DFT results

Sb$_2$S$_3$ (diantimony trisulfide) in Pnma, P substitutional on S (2-fold site), doped with 4.17% phosphorus by PBE+D3(BJ) => calculated widest gap near the Fermi level 0.850 eV, calculated gap between filled and empty levels 0.075 eV [measured: undoped Sb2S3 (stibnite, orthorhombic, Pnma): band gap 1.71 eV (powder, UV-vis reflectance)]
Mo$_3$CrN$_4$ in P$\bar{6}$m2, Mn substitutional on Cr, 1 in every 4 substituted by hybrid DFT (HSE06) (remark: doubtful) => net spin moment of the cell 5.973 μB
InGaN$_2$ in Cm, Sn substitutional on Ga (site 2 of 3), 1 in every 9 substituted by DFT (r2SCAN) => lattice constant a 12.56 Å, lattice constant b 3.373 Å, lattice constant c 8.012 Å, mean distance from the doped site to its 4 nearest neighbours 2.101 Å, change in volume per atom 2.276 %
C$_2$Si$_3$ in Cm, B substitutional on Si (site 2 of 6), doped with 8.33% boron by DFT (PBEsol) => density of states within about 0.4 eV of the Fermi level 0.035 states/eV per atom
Ga$_6$PN$_5$ in Cm by DFT (PBEsol) => mean distance from Ga to its 3 nearest neighbours 1.973 Å
TiSi (titanium monosilicide) in Cmmm by DFT (LDA) => density of states within about 0.4 eV of the Fermi level 0.620 states/eV per atom
GeSiO$_4$ in C222$_1$, P substitutional on O (site 1 of 2), 1 in every 16 substituted by DFT (LDA) (remark: doubtful: it includes the strain energy of another functional's geometry) => substitution energy 5.68 eV
GaAlO3 in Pmn21, (100) surface, 6.1 Å film by PBE+D3(BJ) (remark: doubtful: it includes the strain energy of another functional's geometry) => surface energy 0.99 J/m²
AlBN$_2$, thin (11$\bar{2}$0)-oriented layer, ca. 7 Å thick, in the ordered crystal's own setting, outermost Al sites occupied by Ga by DFT (PBEsol) => calculated smallest direct gap 2.080 eV
Nb2CN in P-3m1, neutral C-on-N antisite, under +2% of biaxial strain in the (0001) plane, 36-atom cell by DFT (PBEsol) => mean outward shift of the defect site's first shell of neighbours -0.009 Å, largest shift of a host atom 0.022 Å
CdPd$_5$Au$_3$In$_3$Sn$_3$ in Cm, closely spaced dopants by DFT (PBEsol) (remark: doubtful) => interaction energy of the pair (negative for attraction) -0.370 eV
NaCl-type strontium monotelluride, (110)-oriented surface, t$_{film}$ = 7.1 Å by RPBE (remark: doubtful: it includes the strain energy of another functional's geometry) => surface energy 0.53 J/m²